DFT results

Crystal & Space group & System & Method & Atomic volume [Å3/atom] & observed \\
\hline
Co$_{2}$GaGe$_{2}$ & P$\bar{3}$m1 & - & vdW-DF-cx & 13.4 & - \\
CsNaSe & P4/nmm & - & PBEsol & 32.6 & volume = 33.56 Å³/atom (diffraction) \\
Ru & - & - & EAM (force field) & 13.6 & volume = 13.55 Å³/atom (diffraction) \\
α-AgGaO$_{2}$ & R$\bar{3}$m & - & r²SCAN & 12.0 & AgGaO2 (Pna21): volume = 13.59 Å³/atom (293 K, diffraction) \\
Zr$_{3}$NbC$_{4}$ & Cmmm & - & r²SCAN & 12.6 & - \\
Ti$_{3}$Mo$_{3}$IrAl & R3 & - & r²SCAN+D3(BJ) & 15.2 & - \\
ordered AlSnSe$_{1.5}$S$_{0.5}$ & Fmm2 & -4.5% uniaxial strain along [010] & OFR2 & 24.5 & - \\
MgCd3STe3 & R3m & - & TM & 31.6 & - \\
RbAu$_{2}$PSe$_{4}$ & I222 & at 1.5 GPa & PET-OMat-S (machine-learned potential) & 28.3 & - \\
TiIrRuGe & I$\bar{4}$m2 & - & r²SCAN & 14.2 & - \\
BaRhAg$_{2}$ & R$\bar{3}$m & - & PBEsol & 24.4 & - \\
Na$_{2}$TiWN$_{4}$ & I$\bar{4}$ & - & PBEsol & 14.7 & - \\